Computed values

## CaCdI4 (C2/m), neutral O interstitial, 36-atom cell, from the pure elements
MACE-MPA-0+D3(BJ) (machine-learned potential) results
formation enthalpy: -0.94 eV

## Ra2LaOsO6 (#225), (110)-oriented surface, 9.1 Å thick
r2SCAN results
remark: not the ground state
electronic density of states near the Fermi level (within about 0.2 eV): 0.210 states/eV per atom
spin polarisation of the electronic states near the Fermi level: 50.66 %
largest atomic spin magnetic moment: 1.392 Bohr magnetons

## YAlSi (#109), (110)-oriented surface, 7.2 Å thick
HSE06 results
remark: doubtful: it includes the strain energy of another functional's geometry
surface energy: 1.21 J/m2

## Zr3Co2In3 (#157), neutral In-on-Co antisite defect (In_Co), vs. pure elements, 24 atoms/cell
r2SCAN results
formation enthalpy: 0.58 eV

## CsTaP2O8 (#12), neutral P self-interstitial (P_i), vs. pure elements, 48 atoms/cell
r2SCAN+D3(BJ)-ATM results
formation enthalpy: 3.24 eV

## NiBiF5 (#15), Cl incorporated on the F sublattice (Cl_F) (site 1 of 3), 1 out of 20
MS1 results
remark: not the ground state; doubtful: it includes the strain energy of another functional's geometry
ΔE_sub: 2.22 eV

## HfZrTaS6 (#156), Cr incorporated on the Ta sublattice (Cr_Ta), 1 out of 4
HSE03 results
remark: doubtful
M_tot per cell: 2.987 Bohr magnetons

## Sc4Te4Se (#2)
r2SCAN results
a: 4.060 Å
b-axis lattice constant: 7.085 Å
c-axis length: 9.086 Å
crystal density: 5.340 g cm⁻³
mean nearest-neighbor separation: 2.831 Å
mean nearest-neighbour (NN) distance of tellurium for a coordination number of 4: 2.922 Å

## HfPt9Zn2 (#123), Pd incorporated on the Pt sublattice (Pd_Pt) (site 3 of 4), 1 out of 18
r2SCAN+rVV10 results
electronic density of states near the Fermi level (within about 0.4 eV): 0.655 states/eV per atom

## In2Ga2PAs3 (#6), neutral P-on-In antisite defect (P_In) (site 2 of 4), supercell size: 32 atoms
r2SCAN results
average outward relaxation of the first-neighbor shell around the defect: -0.106 Å
largest atomic shift in the host crystal: 0.200 Å

## Ta5VMo4 (#123), (110)-oriented surface, 6.8 Å thick
r2SCAN+SOC results
E_vac − EF: 4.80 eV

## LaCoC (#131), neutral H interstitial (H_i), supercell size: 24 atoms
r2SCAN results
largest atomic shift in the host crystal: 0.175 Å

## fergusonite lanthanum niobate (#15), In incorporated on the Nb sublattice (In_Nb), 1 out of 4
SCAN+rVV10 results
M_tot per cell: 2 Bohr magnetons
largest atomic spin magnetic moment: 0.662 Bohr magnetons

## WPt5Cu4 (#123), (110)-oriented surface, 3.9 Å thick
HISS results
electronic density of states near the Fermi level (within about 0.2 eV): 0.554 states/eV per atom

## zirconium tritelluride (ZrTe3), neutral Zr vacancy defect (v_Zr) in a sheet, supercell size: 32 atoms
PBEsol results
remark: doubtful
E_vac − EF: 4.93 eV

## wurtzite indium arsenide (#186), Ga incorporated on the In sublattice (Ga_In), 1 out of 18
HSE06 results
calculated widest band gap in the vicinity of the Fermi level: 0.430 eV
calculated ε(lowest unoccupied) − ε(highest occupied): 0.430 eV
experiment: InAs (wurtzite, P63mc): band gap 0.48 eV (nanostructure, 10 K, polarized photocurrent spectroscopy)

## LaAuSn (#186), (11-20)-oriented surface, 9.5 Å thick
SevenNet-l3i5 (machine-learned potential) results
surface energy: 0.75 J/m2

## AgZnGaS3 (Cm)
GW (G0W0@r2SCAN) results
calculated widest band gap in the vicinity of the Fermi level: 2.012 eV
calculated ε(lowest unoccupied) − ε(highest occupied): 2.012 eV

## Co3NiSi2 (Pmn21), neutral Si vacancy (next to 8 Co and 2 Ni), 24-atom cell
r2SCAN results
average outward relaxation of the first-neighbor shell around the defect: -0.045 Å
largest atomic shift in the host crystal: 0.189 Å

## Cs2IrCl4Br2 (#139), (100)-oriented surface, 7.4 Å thick
HSE06 results
largest atomic spin magnetic moment: 0.672 Bohr magnetons

## V8GaC4 (#2), neutral vanadium vacancy defect (Va_V) (site 1 of 4), supercell size: 26 atoms
LDA results
electronic density of states near the Fermi level (within about 0.4 eV): 0.749 states/eV per atom

## Hf3C2Sb (#194), neutral Sb-on-Hf antisite defect (Sb_Hf) (3-fold site), supercell size: 48 atoms
r2SCAN results
electronic density of states near the Fermi level (within about 0.4 eV): 0.324 states/eV per atom

## tetragonal scheelite bismuth vanadate, Nb incorporated on the Bi sublattice (Nb_Bi), 1 out of 4
r2SCAN+rVV10 results
M_tot per cell: 2 Bohr magnetons
largest atomic spin magnetic moment: 0.725 Bohr magnetons

## Ru3Ga2Al (Cmmm), (010) surface, 6.3 Å film
LDA results
E_vac − EF: 4.93 eV

## Y3Mg2Ga (C2/m)
r2SCAN results
calculated bandgap: 0.00 eV

## Y6Pd4MgGa (#139)
AM05 results
remark: doubtful: it includes the strain energy of another functional's geometry
heat of formation: -0.67 eV per atom

## MnNiGe (#62), (001)-oriented surface, 3.5 Å thick
PBEsol results
electronic density of states near the Fermi level (within about 0.2 eV): 0.646 states/eV per atom
spin polarisation of the electronic states near the Fermi level: -16.77 %
largest atomic spin magnetic moment: 3.745 Bohr magnetons

## La2Ni2GeSi (#99), As incorporated on the Si sublattice (As_Si), 1 out of 4
LDA results
electronic density of states near the Fermi level (within about 0.4 eV): 0.802 states/eV per atom

## Au3CuIn (P21/c), (001) surface, 4.2 Å film
PBEsol results
calculated bandgap: 0.00 eV

## Ru2CuAl3 (P4/nmm)
r2SCAN results
electronic density of states near the Fermi level (within about 0.4 eV): 0.313 states/eV per atom

## GaAlPAs (#156)
GW (G0W0@r2SCAN) results
calculated lowest direct band-gap energy E_dir: 2.172 eV

## Ba3Ir4In4 (#121), neutral Ir-on-In antisite defect (Ir_In), vs. pure elements, 33 atoms/cell
PET-OMAD-S (machine-learned potential) results
formation enthalpy: 1.26 eV